Crystal; Space group; System; Functional; Result; lab value
BiAg4Ce; F-43m; -; r2SCAN meta-GGA; "largest atomic moment 1.14 μB; magnetisation 0.00 T; size of the spin polarisation at Fermi level 0.0 %; lead of parallel spins over the best other order -4 meV per magnetic atom"; -
Cr3Au2Be2O12; C2; -; DFT (PBE); formation energy -1.6 eV/atom; -
FeCsF4; I-42m; -; r2SCAN meta-GGA; formation energy -2.7 eV/atom; -
molybdenum trioxide; P4bm; NSP calculation; r2SCAN+U; formation energy -1.9 eV/atom; MoO3 (orthorhombic MoO3 type, Pnma): formation enthalpy = -180.3 kcal/mol (298 K)
AlSc2Li; Fm-3m; -; DFT (PBE); calculated band gap 0.0 eV; -
Eu8Cl15F; Pm; -; r2SCAN+U, with Eu²⁺ and U = 5 eV; "position of the lowest empty 4f level by r2SCAN+U 12.1 eV; position of the highest filled 4f level by r2SCAN+U 1.8 eV"; -
FeLi2H4; I4/mmm; -; r2SCAN meta-GGA; "density 2.45 g/cm³; energy above competing phases 61 meV/atom; cohesive energy 2.71 eV/atom"; -
LiNiO2; P21/c; double counting: following, kelvin: 600; PBEsol+DMFT at 600 K, paramagnetic; "gap of the paramagnet by DMFT 0.3 eV; paramagnet's largest lasting local moment along one axis by DMFT 1.0 μB; largest instantaneous local moment along one axis by DMFT 1.36 μB"; LiNiO2 (R-3m): band gap = 0.4 eV (powder)